Simulation summary

PBEsol run on Hf3ZrO8 (space group P-4m2), at 6 GPa finished: calculated minimum direct energy gap = 4.367 eV
SevenNet-0 (machine-learned potential) run on ScTiCo4 (space group F-43m) finished: average volume per atom = 12.8 Å³ per atom
revPBE run on TiZrPb2O6 (space group P4/mmm, tetragonal) finished: calculated bandgap energy = 2.35 eV
PBEsol run on Cd2V2O7 (space group Fd-3m) finished: wavenumber of the lowest-lying optical phonon at the Brillouin zone centre (negative if imaginary) = -377.9 cm⁻¹, relative permittivity εr (electronic contribution, averaged over directions) = 12.11, orientationally averaged refractive index in the long-wavelength limit = 3.479, double refraction (ne − no) = 0.000
PBEsol run on ScSbSe2Te, 2D slab finished: ionization potential (IP) = 5.78 eV
r²SCAN run on Ge5As3 (space group Pm-3m) (remark: doubtful) finished: density of states within about 0.2 eV of the Fermi energy = 0.517 states/eV per atom
r²SCAN run on ceria (CeO2) (space group Fm-3m, cubic) (remark: without LO-TO splitting) finished: highest optical phonon frequency at Γ = 436 cm⁻¹ [measured: highest zone-centre phonon = 464 cm⁻¹ (cubic fluorite, ceramic, 300 K, Raman scattering)]
LAK run on Ta3AlC4 (space group Cmmm) finished: heat of formation = -0.45 eV atom⁻¹
PBE+U run on MnLi2P2O8 (space group C2/c, monoclinic) finished: heat of formation = -2.51 eV atom⁻¹
r²SCAN run on Pb2GeSn (space group P3m1) finished: heat of formation = 0.24 eV atom⁻¹
PBE run on rhombohedral GaLaO3 (space group R-3c, rhombohedral) finished: heat of formation = -2.68 eV atom⁻¹
PBE run on ilmenite-type ZnSiO3 (space group R-3) finished: volumetric mass density = 5.026 g cm⁻³, mean distance to the closest neighbouring atom = 1.834 angstrom, lattice parameter a = 4.808 angstrom, unit-cell edge length c = 14.01 angstrom, closest interatomic contact involving zinc = 1.998 angstrom [measured: density = 5.253 g/cm³ (ilmenite, X-ray density, powder X-ray diffraction), a = 4.746, c = 13.757 Å (ilmenite)]